Simulation summary

Crystal	Space group	Case	Theory	Remark	Result	experiment
AlGa	Pm-3m, #221	-	PBE	doubtful	⟨vF⟩ 14.38 10⁵ m/s; total-energy difference E − E_Aem2 16.83 meV per atom	-
Ni16Cd6Ge7	Fm-3m	-	PBE	-	formation energy -0.21 eV per atom	-
V3CrO6	R3, #146	-	BLYP	-	electronic DOS in a window of about ±0.2 eV centered on the Fermi energy 1.063 states/eV per atom; spin polarization ratio near the Fermi energy 14.02 %; maximum local spin moment 2.535 Bohr magnetons	-
RuNiGe2	P4/mmm	-	PBE	-	volume 13.5 Å³ per atom	-
marcasite-type OsP2	Pnnm, #58	+0.8% uniaxial strain along [010]	PBE	-	calculated electronic band gap 0.77 eV	unstrained OsP2 (Pnnm): band gap = 1.2 eV (powder, 300 K, optical reflectance)
VHfO4	Pc, #7	no spin	LDA	doubtful	electronic DOS in a window of about ±0.4 eV centered on the Fermi energy 0.575 states/eV per atom	-
VAsBr	P3m1, #156	-	optB88-vdW	-	net spin moment 0.25 μB/atom	-
Ga6ZnSiN8	Pm, #6	at 12 GPa	PBEsol	-	calculated electronic band gap 1.97 eV	-
Ga4SbAs2P	P-42m	+1% biaxial strain in the (001) plane	PBE	-	unit cell dimension a 5.875 Å; cell parameter along the c axis 5.745 Å; D_calc 4.870 g/cc; average distance from each atom to its closest neighbor 2.487 Å; shortest As nearest-neighbour distance 2.517 Å; longest As bond length in the first coordination shell 2.517 Å	-
TiZrPb2O6	Pmm2, #25	+2% uniaxial strain along [001]	PBE	-	strain energy 0.078 meV per atom; uniaxial stress (tension positive) 0.280 GPa	-
Al2Ga3InSb6	Cm, #8	-	PBE	-	orientationally averaged effective hole mass (harmonic average) 0.073 m_e	-
W4Mo2Ir3Ag3	Pm	-	r2SCAN	-	volume 15.4 Å³ per atom	-
Hf2LaNaO6	Fm-3m, #225	-	TPSS	-	electron effective mass 2.00 m_e	-
HfAl2BaO6	P4/mmm, #123	at 2.5 GPa	r2SCAN	-	dilatation ΔV/V -1.169 %	-
GeSn3O8	P2/m, #10	-	HSE06	-	calculated lowest direct bandgap 2.819 eV	-
ZnCdF4	-	free-standing 2D crystal	HSE06	-	calculated electronic band gap 6.31 eV	-
rocksalt CdS	Fm-3m, #225	-	TPSS	doubtful: it includes the strain energy of another functional's geometry	ΔE relative to the ZB phase 62.05 meV per atom	-
SnGeO4	Cmmm, #65	-1.2% uniaxial strain along [010]	LDA	-	calculated lowest direct bandgap 0.980 eV	-
SnGe3Te4	Pm	-3% biaxial strain in the (001) plane, other dimensions held	rev-vdW-DF2	doubtful	electronic DOS in a window of about ±0.2 eV centered on the Fermi energy 0.100 states/eV per atom	-
MoW2GeSi5	Cm, #8	+3% uniaxial strain along [001]	optB88-vdW	-	volume 14.4 Å³ per atom	-
HgAs2O6	P-31m	+1.5% biaxial strain in the (0001) plane	PBEsol	doubtful	total (electronic + ionic) dielectric constant 14.3	-
GeSi2	I-4m2, #119	+2% uniaxial strain along [001]	GW (G0W0 from PBE)	-	calculated electronic band gap 0.93 eV	-
Ag3SbO4	P-43n	-	rSCAN	doubtful: it includes the strain energy of another functional's geometry	formation energy -0.68 eV per atom	-
MoZrS4	P-6m2, #187	-	rev-vdW-DF2	doubtful	electronic DOS in a window of about ±0.2 eV centered on the Fermi energy 0.169 states/eV per atom	-